{"compound": "Pb5C4Ge", "space_group": "P3m1", "method": "rVV10", "enthalpy of formation [eV per atom]": 1.3}
{"compound": "K2Sb2ZrS6", "space_group": "P-3", "method": "DFT-PBE", "remark": "doubtful: it includes the strain energy of another functional's geometry", "enthalpy of formation [eV per atom]": -1.0}
{"compound": "KLaZr2O6", "space_group": "Amm2", "method": "DFT (r2SCAN)", "remark": "doubtful: it includes the strain energy of another functional's geometry", "enthalpy of formation [eV per atom]": -3.5}
{"compound": "NaYBi6", "space_group": "P4/mmm", "method": "PET-OMAD-S (machine-learned potential)", "enthalpy of formation [eV per atom]": -0.3}
{"compound": "HfWTi2O8", "space_group": "Pmm2", "method": "DFT (LDA)", "remark": "doubtful: it includes the strain energy of another functional's geometry", "enthalpy of formation [eV per atom]": -3.1}
{"compound": "InAlPSb", "space_group": "Pmm2", "method": "MACE-MPA-0 (machine-learned potential)", "enthalpy of formation [eV per atom]": -0.2}
{"compound": "Mg3Zr2O7", "space_group": "I4/mmm", "method": "MACE-MPA-0 (machine-learned potential)", "enthalpy of formation [eV per atom]": -2.6}
{"compound": "La3LiAu2O6", "space_group": "C2/m", "method": "MACE-MPA-0 (machine-learned potential)", "enthalpy of formation [eV per atom]": -2.5}
{"compound": "ordered In0.5Ga0.5Sb", "space_group": "P3m1", "method": "PBE+D3(BJ)", "enthalpy of formation [eV per atom]": -0.1}
{"compound": "cubic NbN", "measured": "NbN (phase not stated): formation enthalpy = -237.7 kJ/mol (298 K)", "method": "DFT-PBEsol", "remark": "doubtful: it includes the strain energy of another functional's geometry", "enthalpy of formation [eV per atom]": -1.2}
{"compound": "ordered Sn0.75Si0.25O2", "space_group": "Cmmm", "method": "RPBE", "remark": "doubtful: it includes the strain energy of another functional's geometry", "enthalpy of formation [eV per atom]": -1.6}
{"compound": "Pb5HgS6", "space_group": "P-6m2", "method": "PET-OMat-S (machine-learned potential)", "enthalpy of formation [eV per atom]": -0.4}
{"compound": "PbBi4Te7", "space_group": "P-3m1", "measured": "formation enthalpy = -0.193 eV/atom", "method": "MACE-MPA-0 (machine-learned potential)", "remark": "doubtful: it includes the strain energy of another functional's geometry", "enthalpy of formation [eV per atom]": -0.3}
{"compound": "Ag2TiWS6", "space_group": "R3", "method": "rev-vdW-DF2", "remark": "doubtful: it includes the strain energy of another functional's geometry", "enthalpy of formation [eV per atom]": -0.6}
{"compound": "Fe6PtNi", "space_group": "P4/mmm", "method": "SevenNet-0 (machine-learned potential)", "remark": "doubtful: it relaxed to a cell whose proportions differ from the given one's by over 8%", "enthalpy of formation [eV per atom]": -0.1}
{"compound": "Cs2PbPBr", "space_group": "Cmmm", "method": "DFT (r2SCAN)", "enthalpy of formation [eV per atom]": -0.7}
{"compound": "Ga3AlN3As", "space_group": "P3m1", "method": "PBEsol+D3(BJ)", "remark": "doubtful: it includes the strain energy of another functional's geometry", "enthalpy of formation [eV per atom]": -0.4}
{"compound": "HfCoRuSi2", "space_group": "Cmme", "method": "DFT (LDA)", "remark": "doubtful: it includes the strain energy of another functional's geometry", "enthalpy of formation [eV per atom]": -0.8}
{"compound": "InAgO", "space_group": "Cmme", "method": "DFT (LDA)", "remark": "doubtful: it includes the strain energy of another functional's geometry", "enthalpy of formation [eV per atom]": -0.4}
{"compound": "ordered Mg3P0.5As1.5", "space_group": "R-3m", "method": "DFT-PBEsol", "enthalpy of formation [eV per atom]": -0.4}
{"compound": "La3CoNi2Hg", "space_group": "Cmcm", "method": "DFT-PBE", "enthalpy of formation [eV per atom]": -0.3}
{"compound": "PtPdSi2", "space_group": "Pmn21", "method": "DFT-PBEsol", "remark": "doubtful: it includes the strain energy of another functional's geometry", "enthalpy of formation [eV per atom]": -0.7}
{"compound": "InAlSb2", "space_group": "P-4m2", "method": "DFT-PBEsol", "enthalpy of formation [eV per atom]": -0.1}
{"compound": "PbHgS2", "space_group": "P3m1", "method": "DFT-PBEsol", "enthalpy of formation [eV per atom]": -0.2}
{"compound": "Pb2ZrNbO6", "space_group": "Pmm2", "method": "revPBE", "remark": "doubtful: it includes the strain energy of another functional's geometry", "enthalpy of formation [eV per atom]": -2.1}
{"compound": "LaTaO4", "space_group": "P-4m2", "method": "DFT-PBE", "remark": "doubtful: it includes the strain energy of another functional's geometry", "enthalpy of formation [eV per atom]": -2.9}
{"compound": "Sc2GaAl2N5", "space_group": "Imm2", "method": "DFT-PBE", "remark": "doubtful: it includes the strain energy of another functional's geometry", "enthalpy of formation [eV per atom]": -1.2}
{"compound": "SrZrO3", "space_group": "P4mm", "measured": "SrZrO3 (orthorhombic perovskite, Pnma): formation enthalpy = -1768 kJ/mol, or -3.664 eV/atom (powder, 298.15 K, emf third-law analysis combined with binary oxide data)", "method": "revPBE", "remark": "doubtful: it includes the strain energy of another functional's geometry", "enthalpy of formation [eV per atom]": -3.1}
{"compound": "In2AsPO8", "space_group": "C2", "method": "DFT (r2SCAN)", "remark": "doubtful: it includes the strain energy of another functional's geometry", "enthalpy of formation [eV per atom]": -1.8}
{"compound": "ordered SnS0.5Se0.5", "space_group": "R-3m", "system": "R-3m configuration, 12% heteroatomic pairs", "method": "DFT-PBEsol", "enthalpy of formation [eV per atom]": -0.5}
{"compound": "VSnS3Se", "space_group": "P3m1", "method": "r²SCAN+rVV10", "remark": "doubtful: it includes the strain energy of another functional's geometry", "enthalpy of formation [eV per atom]": -0.7}
{"compound": "Mg2MnAlO5", "space_group": "Ima2", "method": "PBE+U", "enthalpy of formation [eV per atom]": -2.8}